Q: What does LAK give for Mg4HgS2Te3 (Cm, #8)?
A: The CBM effective mass is 0.27 m0.

Q: What does optB88-vdW give for HgZnO2 (R-3m, #166) (-2.4% biaxial strain in the (10-10) plane, other dimensions held)?
A: The CBM effective mass is 0.37 m0.

Task: estimate the DFT (PBEsol) result for Hg3Mg5S7Se (P3m1, #156).
Answer: CBM effective mass 0.14 m0

Task: estimate the DFT (PBEsol) result for monoclinic AgCNS (-1% biaxial strain in the (100) plane) (remark: doubtful: it relaxed to a cell whose proportions differ from the given one's by over 8%).
Answer: CBM effective mass 0.65 m0

Task: estimate the DFT (PBEsol) result for Ag2GeS3 (Cc, #9) (+1.5% biaxial strain in the (001) plane) (remark: doubtful: the gap is so narrow that the bands may be inverted).
Answer: CBM effective mass 0.08 m0

Task: estimate the r2SCAN meta-GGA result for hexagonal zinc telluride (P6_3mc, #186) (-1.5% biaxial strain in the (11-20) plane).
Answer: CBM effective mass 0.20 m0
In experiments on unstrained ZnTe (F-43m), the electron mass is 0.13 m_e.

Q: What does r2SCAN meta-GGA give for Ga5Al2Sb7 (I-4m2, #119) (-2.4% uniaxial strain along [001])?
A: The CBM effective mass is 0.06 m0.

Task: estimate the rVV10 result for C3H9ClSi (P21/m).
Answer: CBM effective mass 0.53 m0

Task: estimate the r2SCAN meta-GGA result for C8H6N2S6 (P2_1/c, #14).
Answer: CBM effective mass 1.03 m0

Q: What does r2SCAN meta-GGA give for K4Li2AlGaP4 (I222, #23) (at 2 GPa)?
A: The CBM effective mass is 0.71 m0.

Task: estimate the DFT (PBEsol) result for Cd3Zn5S4Se4 (P3m1) (at 2 GPa).
Answer: CBM effective mass 0.11 m0

Task: estimate the DFT (PBEsol) result for Ag2AlGaSe4 (I-4, #82) (+1.6% biaxial strain in the (001) plane, other dimensions held).
Answer: CBM effective mass 0.08 m0

Task: estimate the EV93 result for Ba2SbBr (R-3m).
Answer: CBM effective mass 0.49 m0

Task: estimate the LAK result for Cd8SeTe7 (Pmm2) (on the lattice of Hg8SeTe7).
Answer: CBM effective mass 0.10 m0

Q: What does HSEsol give for Sc2S2Se (R-3m, #166)?
A: The CBM effective mass is 0.73 m0.

Q: What does r2SCAN meta-GGA give for In4GeP2Te (I-42m, #121)?
A: The CBM effective mass is 0.03 m0.

Task: estimate the DFT (PBEsol) result for ferroelectric LiTaO3 (R3c) (remark: doubtful).
Answer: CBM effective mass 0.94 m0

Task: estimate the DFT (PBEsol) result for In2CS (P-4m2, #115) (remark: doubtful).
Answer: CBM effective mass 0.05 m0

Task: estimate the DFT-LDA result for CdB2C8N8 (P-3m1, #164).
Answer: CBM effective mass 1.51 m0

Task: estimate the r2SCAN meta-GGA result for NaLi2AcSb2 (P-3m1, #164).
Answer: CBM effective mass 0.40 m0

Q: What does GLLB-SC give for Hg4SnTe4Se (Cm, #8)?
A: The CBM effective mass is 0.15 m0.

Q: What does GLLB-SC give for Ge4H6Cl10Si4 (P-1, #2) (remark: doubtful)?
A: The CBM effective mass is 4.67 m0.

Task: estimate the vdW-DF-C09 result for Cd2Pb2SSe2Te (Amm2, #38) (remark: doubtful).
Answer: CBM effective mass 0.28 m0

Task: estimate the mBJ result for InAlSb2 (R3m, #160).
Answer: CBM effective mass 0.08 m0